Simulation summary

HSEsol predicts that Se incorporated on the Te sublattice (site 2 of 2) in BiTe₂Br₄ (space group P-1, triclinic) (substitution level 1/8) has a computed max. energy gap near E_F of 1.400 eV and a computed E_LUMO − E_HOMO of 1.400 eV.
WC gives the neutral Zn vacancy (next to 3 S and 1 Se) in ordered Hg₀.₅Zn₀.₅S₀.₇₅Se₀.₂₅ (space group Pm, monoclinic) (32-atom host supercell) a computed max. energy gap near E_F of 0.473 eV and a computed E_LUMO − E_HOMO of 0.000 eV.
HSE06+D3(BJ) predicts that Bi substituting for Se (site 1 of 2) in HfZr3S6Se2 (space group Cm) (12.5% Bi) has a computed max. energy gap near E_F of 0.462 eV and a computed E_LUMO − E_HOMO of 0.000 eV.
HSE06 predicts that the neutral Hg vacancy (site 1 of 2) in Cd₂HgSeTe₂ (space group P3m1, trigonal) (36-atom host supercell) has a computed max. energy gap near E_F of 0.327 eV, a computed E_LUMO − E_HOMO of 0.000 eV and a maximum local spin moment of 0.000 Bohr magnetons.
evGW@r2SCAN predicts that CsGaS₃ (space group P2₁/c, monoclinic) has a computed max. energy gap near E_F of 5.266 eV and a computed E_LUMO − E_HOMO of 5.266 eV. Experiment gives it a band gap of 2.78 eV (powder, optical absorption edge).
r2SCAN+SOC predicts that Hg incorporated on the In sublattice (site 2 of 2) in KInCl₃ (space group R-3, rhombohedral) (substitution level 1/8) has a computed max. energy gap near E_F of 1.725 eV and a computed E_LUMO − E_HOMO of 0.000 eV.
HSE06 predicts that In incorporated on the Hg sublattice (site 1 of 2) in ordered Hg₀.₄Zn₀.₆Te (space group Cm, monoclinic) (substitution level 1/6) has a computed max. energy gap near E_F of 1.019 eV and a computed E_LUMO − E_HOMO of 0.000 eV.
HISS predicts that a neutral Zn vacancy (site 3 of 4) in Mg4Zn4S7Se (space group P3m1) (48-atom cell) has a computed max. energy gap near E_F of 2.920 eV, a computed E_LUMO − E_HOMO of 0.000 eV, a total spin moment m_s of the cell of 2 Bohr magnetons and a maximum local spin moment of 0.414 Bohr magnetons.
DD-r2SCANH gives S incorporated on the I sublattice in H₆AlO₄I (space group C2/c, monoclinic) (substitution level 1/4) (remark: doubtful) a computed max. energy gap near E_F of 4.511 eV.
HSE06 predicts that K₄H₃F (space group Pm-3m, cubic) has a computed max. energy gap near E_F of 4.571 eV and a computed E_LUMO − E_HOMO of 4.571 eV.
r2SCAN+rVV10 gives Cu incorporated on the Zn sublattice in LN-type ZnTiO₃ (substitution level 1/8) a computed max. energy gap near E_F of 1.318 eV and a computed E_LUMO − E_HOMO of 0.878 eV. Experimentally, undoped ZnTiO3 (R-3) has a band gap of 3.1 eV.
HSE06 predicts that Sn substituting for In (site 1 of 3) in In5Ga2N7 (space group I-4m2) (10% Sn) has a computed max. energy gap near E_F of 0.505 eV and a computed E_LUMO − E_HOMO of 0.000 eV.